Calculated properties

r2SCAN+D3(BJ) run on Al2GaP3Ge3S3 (space group P31m) finished: volume per atom = 21.9 Å3/atom
LDA run on InAl4N3As2 (space group I-4m2) finished: volume per atom = 14.8 Å3/atom
rigid-ion Morse (force field) run on ordered Sr0.5Ca0.5O (space group I41/amd), [110] axis strained uniaxially by -3% finished: volume per atom = 15.1 Å3/atom
PBEsol+D3 run on GaPO4 (space group I-4), +1% uniaxial strain along [110] finished: volume per atom = 13.6 Å3/atom [lab value: unstrained GaPO4 (P3121): volume = 12.60 Å³/atom (173 K, diffraction)]
GFN1-xTB (tight binding) run on Sn4Si3C (space group P3m1), biaxially strained by +2.25% in the (0001) plane finished: volume per atom = 23.8 Å3/atom
r2SCAN run on Ga4S4TeSe (space group Imm2) finished: volume per atom = 25.5 Å3/atom
SevenNet-0+D3(BJ) (machine-learned potential) run on LaGaOSe2 (space group Aem2) finished: volume per atom = 21.1 Å3/atom
HSE06 run on Ge4C (space group R3m) finished: volume per atom = 18.4 Å3/atom
r2SCAN run on Rh2Sb (space group Fm-3m) finished: volume per atom = 18.0 Å3/atom [lab value: Rh2Sb (Pnma): volume = 15.89 Å³/atom (diffraction)]
MACE-MPA-0 (machine-learned potential) run on Mn2FeCoAl8 (space group I4/mmm) finished: volume per atom = 12.7 Å3/atom
LDA run on scheelite-type YVO4 finished: volume per atom = 11.2 Å3/atom [lab value: YVO4 (I41/amd): volume = 13.28 Å³/atom (diffraction)]
HSE06 run on HfZrZnIn (space group I4/mmm), at a pressure of 15 GPa finished: volume per atom = 17.8 Å3/atom
PET-OMat-S+D3(BJ) (machine-learned potential) run on Na2ThP2 (space group P-3m1), +1.5% uniaxial strain along [0001] finished: volume per atom = 23.9 Å3/atom
r2SCAN run on GaAl4As2Sb3 (space group I-4m2) finished: volume per atom = 26.8 Å3/atom
r2SCAN+SOC run on Sc2AsTe (space group R3m) finished: volume per atom = 23.0 Å3/atom
AM05 run on Sr3CaS2O2 (space group Cmmm) finished: volume per atom = 21.8 Å3/atom
MACE-MPA-0 (machine-learned potential) run on alpha-PbO2-type GeO2 (space group Pbcn) finished: volume per atom = 9.6 Å3/atom [lab value: GeO2 (P42/mnm): volume = 9.22 Å³/atom (diffraction)]
PET-OMat-S (machine-learned potential) run on InSn (space group P21/m) (remark: doubtful: it relaxed to a cell whose proportions differ from the given one's by over 8%) finished: volume per atom = 28.0 Å3/atom
PBEsol run on La3TeS2 (space group P-3m1) finished: volume per atom = 27.0 Å3/atom
r2SCAN+D3(BJ)-ATM run on SrCaOTe (space group P63mc) finished: volume per atom = 27.8 Å3/atom
TPSS run on HfCr2SiC4 (space group P3m1) finished: volume per atom = 11.6 Å3/atom
r2SCAN run on LiLuS2 (space group R-3m) finished: volume per atom = 19.4 Å3/atom
PET-MAD-S 1.6 (machine-learned potential) run on RbMgBi (space group P4/nmm) finished: volume per atom = 35.7 Å3/atom
MACE-MPA-0 (machine-learned potential) run on Be2PN3 (space group Cmc21) finished: volume per atom = 7.9 Å3/atom
rigid-ion Morse (force field) run on ilmenite-type MgTiO3, biaxially strained by +3% in the (11-20) plane finished: volume per atom = 11.0 Å3/atom [lab value: unstrained MgTiO3 (R-3): volume = 10.25 Å³/atom (diffraction)]
PBEsol run on Cs4CuAu2Ag (space group Pmm2) finished: volume per atom = 38.6 Å3/atom
SOGGA11 run on In3Sn2 (space group P-3m1) finished: volume per atom = 29.6 Å3/atom
r2SCAN run on In2Te5 (space group I4/m) finished: volume per atom = 36.1 Å3/atom [lab value: In2Te5 (C2/c): volume = 35.19 Å³/atom (diffraction)]
PBEsol run on AlIn5N6 (space group R3) finished: volume per atom = 14.5 Å3/atom
EAM (force field) run on AgAuAl2 (space group P4mm) (remark: doubtful: it relaxed to a cell whose proportions differ from the given one's by over 8%) finished: volume per atom = 17.4 Å3/atom
LDA run on Na3IF2 (space group P-3m1) finished: volume per atom = 17.2 Å3/atom
PET-OMat-S (machine-learned potential) run on TiNi4Al5 (space group P4/mmm) finished: volume per atom = 12.8 Å3/atom